{"formula": "alpha-LiH2N", "case": "-3% (110) biaxial strain", "xc": "DFT (r2SCAN)", "lowest optical phonon frequency at Γ (imaginary shown as negative) [1/cm]": 94.63, "average high-frequency dielectric constant": 2.638, "zero-frequency electronic refractive index (directional average)": 1.624}
{"formula": "tetragonal GaSc3N4", "sg": "P4/mmm", "xc": "PET-OMat-S (machine-learned potential)", "mean atomic volume [A^3/atom]": 11.2}
{"formula": "Ga2SeS", "sg": "R3m", "xc": "PBE+D3(BJ)", "conduction-band effective mass [mₑ]": 0.16}
{"formula": "α-GeSe", "sg": "Pnma", "case": "-3% (100) biaxial strain", "lab value": "unstrained GeSe (Pnma): band gap 1.08 eV (powder, optical reflectance)", "xc": "DFT (LDA)", "calculated E_gap [eV]": 0.00}
{"formula": "ilmenite-type SnMnO3", "sg": "R-3", "case": "at 2.5 GPa", "xc": "revPBE", "magnetic moment [μ_B/atom]": 0.00}
{"formula": "orthorhombic Ge2N2O", "sg": "Cmc21", "case": "-1.5% axial strain in the [001] direction", "xc": "PBE0@PBE", "calculated minimum vertical band gap [eV]": 5.255}
{"formula": "cubic VO2", "sg": "Fm-3m", "lab value": "VO2 (P21/c): volume 9.79 Å³/atom (diffraction)", "xc": "DFT (PBE)", "mean atomic volume [A^3/atom]": 8.9}
{"formula": "cotunnite-type TiO2", "sg": "Pnma", "lab value": "TiO2 (rutile, P42/mnm): density 4.2 g/cm³ (293 K)", "xc": "DFT (r2SCAN)", "calculated density [g/cc]": 5.183, "avg. NN distance rNN [angstrom]": 2.008, "a-axis lattice constant [angstrom]": 5.183, "b-axis length [angstrom]": 3.158, "length of lattice vector c [angstrom]": 6.253, "mean Ti-site bond distance (CN = 7) [angstrom]": 2.052}
{"formula": "PbSnO3", "sg": "P4mm", "xc": "DFT (PBEsol)", "remark": "without LO-TO splitting", "highest Γ-point phonon frequency [1/cm]": 645}
{"formula": "trigonal In4TeSeS2", "sg": "P3m1", "xc": "PBE+D3(BJ)", "remark": "doubtful: the gap is so narrow that the bands may be inverted", "conduction-band effective mass [mₑ]": 0.06}
{"formula": "trigonal NiMnFe", "sg": "P3m1", "xc": "PET-OMat-S (machine-learned potential)", "mean atomic volume [A^3/atom]": 10.7}
{"formula": "orthorhombic Ga2Cr3W3", "sg": "Pmm2", "xc": "DFT (PBE)", "density of states N(E) averaged over approximately EF ± 0.2 eV [states/eV per atom]": 0.627}
{"formula": "BaVS3", "sg": "P63/mmc", "lab value": "volume 22.06 Å³/atom (diffraction)", "xc": "DFT (PBEsol)", "mean atomic volume [A^3/atom]": 20.9}
{"formula": "Au9InSn2", "sg": "P2", "xc": "DFT (r2SCAN)", "a-axis lattice constant [angstrom]": 5.713, "b-axis length [angstrom]": 5.196, "length of lattice vector c [angstrom]": 7.662, "calculated density [g/cc]": 15.56, "avg. NN distance rNN [angstrom]": 2.873, "angle between the a and c axes of the conventional cell [degrees]": 94.36}
{"formula": "trigonal YLa3O6", "sg": "P3m1", "xc": "PBE0@PBE", "calculated E_gap [eV]": 6.51}
{"formula": "rhombohedral WTiLi2O6", "sg": "R3", "case": "+1.2% axial strain in the [0001] direction", "xc": "MACE-MPA-0 (machine-learned potential)", "mean atomic volume [A^3/atom]": 10.6}
{"formula": "Cd2Ga2O5", "sg": "P-3m1", "case": "at 2 GPa", "xc": "rev-vdW-DF2", "a-axis lattice constant [angstrom]": 3.107, "length of lattice vector c [angstrom]": 12.47, "calculated density [g/cc]": 7.075, "avg. NN distance rNN [angstrom]": 2.126, "shortest Ga–neighbor distance in the first coordination shell [angstrom]": 1.922, "d_max from Ga to its first coordination shell [angstrom]": 1.922}
{"formula": "AlBN2", "sg": "P3m1", "case": "+0.75% shear strain between [1-100] and [11-20]", "xc": "GW (G₀W₀@PBE)", "calculated minimum vertical band gap [eV]": 6.480}
{"formula": "SnSb2Te4", "case": "2D sheet, +2.4% in-plane biaxial strain", "xc": "DFT (PBE)", "CBM depth below vacuum [eV]": 4.64}
{"formula": "trigonal AuSbS2", "sg": "P3m1", "case": "at 0.5 GPa", "xc": "DFT (PBEsol)", "mean atomic volume [A^3/atom]": 24.9}
{"formula": "tetragonal Zr2N2O", "sg": "I4/mmm", "case": "at 4.5 GPa", "xc": "DFT (LDA)", "mean atomic volume [A^3/atom]": 16.8}
{"formula": "orthorhombic NbBiO4", "sg": "Cmmm", "lab value": "NbBiO4 (phase not stated): density 7.297 g/cm³ (from XRD lattice parameters)", "xc": "DFT (PBE)", "calculated density [g/cc]": 7.006, "avg. NN distance rNN [angstrom]": 2.052, "a-axis lattice constant [angstrom]": 7.238, "b-axis length [angstrom]": 7.362, "length of lattice vector c [angstrom]": 3.255, "mean Nb-site bond distance (CN = 6) [angstrom]": 2.028}
{"formula": "hexagonal TiZrHfN3", "sg": "P-6m2", "case": "-0.5% (0001) biaxial strain", "xc": "PET-OMAD-S (machine-learned potential)", "elastic strain energy [meV per atom]": 0.935, "mean in-plane stress σ∥ (positive = tensile) [GPa]": -2.792}
{"formula": "hexagonal Cs4PCl", "sg": "P-6m2", "xc": "DFT (PBEsol)", "mean atomic volume [A^3/atom]": 38.8}
{"formula": "hexagonal LiNaS2", "sg": "P63/mmc", "case": "+2.25% (0001) biaxial strain", "xc": "DFT (r2SCAN)", "direction-averaged hole mass mh (harmonic mean) [mₑ]": 0.862, "elastic strain energy [meV per atom]": 4.927, "mean in-plane stress σ∥ (positive = tensile) [GPa]": 1.745}
{"formula": "trigonal AsGa3N4", "sg": "P3m1", "xc": "PET-OMat-S (machine-learned potential)", "formation energy from the elements [eV atom⁻¹]": -0.09}
{"formula": "rhombohedral Zn4SnSeTe4", "sg": "R3m", "xc": "PET-OMAD-S (machine-learned potential)", "formation energy from the elements [eV atom⁻¹]": -0.21}
{"formula": "rhombohedral WTaCAl", "sg": "R3m", "xc": "MACE-MPA-0 (machine-learned potential)", "lowest optical phonon frequency at Γ (imaginary shown as negative) [1/cm]": 104.8}
{"formula": "orthorhombic Ni5CuPtMn", "sg": "Pmmm", "xc": "DFT (PBEsol)", "mean atomic volume [A^3/atom]": 11.4}
{"formula": "tetragonal Hg2STe", "sg": "P-4m2", "xc": "PET-OMat-S (machine-learned potential)", "compression modulus [GPa]": 41}
{"formula": "Mg2SiO4", "sg": "P-3m1", "case": "started as P-3m1", "lab value": "Mg2SiO4 (Pnma): volume 10.37 Å³/atom (295 K, diffraction)", "xc": "DFT (r2SCAN)", "mean atomic volume [A^3/atom]": 10.4}
{"formula": "CrCoS2Br2", "case": "2D sheet, +0.5% in-plane biaxial strain", "xc": "DFT (PBE)", "remark": "doubtful", "density of states N(E) averaged over approximately EF ± 0.2 eV [states/eV per atom]": 0.208, "spin polarization near the Fermi level [%]": 41.53}